Computed values

With hybrid DFT (HSE06), we obtain for GdScO3 (Pnma) a formation energy of -3.66 eV/atom.
With PBEsol+DMFT, we obtain for a neutral V-on-Co antisite in VCoGe (F-43m) (24-atom cell) a largest persistent d-electron local moment in the paramagnet of 0.641 Bohr magnetons and a highest instantaneous on-site magnetic moment of the d electrons of 1.873 Bohr magnetons.
With MACE-MPA-0 (machine-learned potential), we obtain for the point defect Ga(Al) (site 2 of 2) in trigonal La9Al3N2 (P-3m1) (1-in-6 replacement) a substitutional energy of -0.32 eV.
With r²SCAN+SOC, we obtain for the neutral point defect Pt(i) in tetragonal CaPt2GeSi (P4/nmm) (relative to the pure elements, supercell of 30 atoms) an energy of formation of 1.13 eV.
Calculations on orthorhombic SrCo2Ga5 (Immm) with DFT-PBEsol yield a volume per atom of 16.9 Å³ per atom.
Calculations on the neutral point defect Va(Pt) (next to 8 Pt and 4 W) in tetragonal WPt6Ag (P4/mmm) (32 atoms per supercell) with DFT (r2SCAN) yield a D(E) averaged from about 0.4 eV below to about 0.4 eV above E_F of 0.643 states/eV per atom.
Calculations on the point defect Ge(Ga) (9-fold site) in hexagonal CaAg6Ga4 (P-6m2) (1-in-12 replacement) with DFT-PBEsol yield a substitutional energy of 0.37 eV.
Calculations on orthorhombic Nb5Ru (Cmmm) with LAK yield a D(E) averaged from about 0.4 eV below to about 0.4 eV above E_F of 0.793 states/eV per atom.
Calculations on trigonal Pt3Cu2 (P-3m1) with hybrid DFT (HSE06) (remark: doubtful: it includes the strain energy of another functional's geometry) yield a formation energy of -0.18 eV/atom.
With hybrid DFT (HSE06), we obtain for Sc substituting for Nb (site 3 of 7) in Ti3Nb13 (Amm2) (1 in 26) (remark: doubtful: the cells may differ in a second way, such as a distortion that only some of them made, so their differences needn't come from the stated change) a D(E) averaged from about 0.4 eV below to about 0.4 eV above E_F of 1.040 states/eV per atom.
With MS-PBEl, we obtain for the (11-20) face of hexagonal Zr4InC2S (P-6m2) (film 8.4 angstroms in thickness) (remark: doubtful: it includes the strain energy of another functional's geometry) a surface energy of 2.08 J m-2.
Calculations on a neutral Rh vacancy (site 1 of 4) in MnFe2Rh9 (P4/mmm) (48-atom cell, from the pure elements) with DFT-PBEsol (remark: not the ground state) yield an energy of formation of 2.14 eV.
Calculations on triclinic Ti2SnS2SeTe3 (P1) with r²SCAN+D3(BJ) yield an average distance from Sn to its 6 nearest neighbors of 2.801 Å.
With DFT-PBEsol, we obtain for a slab cut parallel to the (0001) plane of Mg4IrCu2 (with a thickness of about 14 Å, orientation given in the ordered crystal's own axes) a workfunction of 3.40 eV.
Calculations on TlI-type TlBr with r²SCAN+rVV10 yield a volume per atom of 32.9 Å³ per atom. In experiments on TlBr (Pm-3m), the volume is 31.52 Å³/atom (diffraction).
With PET-OMat-S (machine-learned potential), we obtain for the neutral point defect Zn(Rh) in tetragonal HfRh4NiZn2 (P4/mmm) (relative to the pure elements, supercell of 32 atoms) an energy of formation of 0.51 eV.
Calculations on monoclinic Ga2AlN3 (Cc) with DFT (r2SCAN) yield an a-axis lattice constant of 9.466 Å, a unit cell dimension b of 5.467 Å and a c lattice constant of 6.017 Å.
Calculations on a slab cut parallel to the (11-20) plane of RaO (t ≈ 12 Å, outermost Ra atoms replaced with Ba) with hybrid DFT (HSE06) yield an ionization potential of 2.69 eV.
With mBEEF, we obtain for the point defect Bi(W) in scheelite-type BaWO4 (1-in-4 replacement) a substitutional energy of 9.13 eV.
Calculations on a slab cut parallel to the (001) plane of CaIn2Ir4Ge4 (~13 Å thick, indexed on the ordered crystal's axes, outermost Ge replaced by Pb) with DFT-PBEsol yield a workfunction of 4.28 eV.
Calculations on hexagonal SrAg3Al2 (P6/mmm) with vdW-DF2 yield a D(E) averaged from about 0.4 eV below to about 0.4 eV above E_F of 0.500 states/eV per atom.
With hybrid DFT (HSE06), we obtain for a neutral O interstitial in Hf4SnC2Bi (P-6m2) (32-atom cell, from the pure elements) (remark: doubtful: it includes the strain energy of another functional's geometry) an energy of formation of -2.08 eV.
With DFT (r2SCAN), we obtain for WTi8CrC10 (C2/m) an a-axis lattice constant of 24.98 Å, a unit cell dimension b of 3.056 Å and a c lattice constant of 5.275 Å.
Calculations on orthorhombic CaNiAl (Pbcm) with DFT-PBEsol yield a minimum optical phonon frequency ω_min at the Γ point (imaginary modes negative) of 79.39 cm-1.
Calculations on orthorhombic Ti3Ru3Ir2PtSn3 (Imm2) with DFT-PBEsol yield a formation energy of -0.58 eV/atom.
Calculations on rhombohedral CaYTeSe (R3m) with hybrid DFT (HSE06) yield a D(E) averaged from about 0.2 eV below to about 0.2 eV above E_F of 0.349 states/eV per atom and a mean carrier speed at the Fermi energy of 6.491 10⁵ m/s.
Calculations on the (010) face of monoclinic K2SrZn2S4 (C2/m) (film 4.0 angstroms in thickness) with PBEsol+D3(BJ) yield a theoretical E_gap of 2.85 eV.
With DFT (r2SCAN), we obtain for orthorhombic Nb3Co2RuSi3 (Amm2) a mass density of 7.792 g/cc, a mean NN distance of 2.447 Å, an a-axis lattice constant of 3.684 Å, a unit cell dimension b of 10.76 Å, a c lattice constant of 6.255 Å and an average distance from Ru to its 12 nearest neighbors of 2.696 Å.
With DFT (r2SCAN), we obtain for the neutral point defect Va(Al) in cubic RuCu3Al8 (Pm-3m) (relative to the pure elements, supercell of 24 atoms) an energy of formation of 2.32 eV.
With HISS, we obtain for the (010) face of monoclinic RbKSe5 (Cm) (film 8.4 angstroms in thickness) a theoretical lowest direct bandgap of 2.037 eV.
Calculations on the neutral point defect Zn(i) in rhombohedral Cd4Zn3S4Se3 (R3m) (42 atoms per supercell) with hybrid DFT (HSE06) (remark: doubtful) yield a theoretical largest energy gap near the Fermi level of 0.828 eV.
With DD-RSH-CAM, we obtain for Zn substituting for Zr in ZrS3 (P21/m) (1 in 8) a theoretical largest energy gap near the Fermi level of 1.406 eV and a theoretical occupied-unoccupied gap of 1.406 eV. When undoped ZrS3 (ZrSe3 type, P21/m) is measured, the optical gap is 2.2 eV (optical absorption).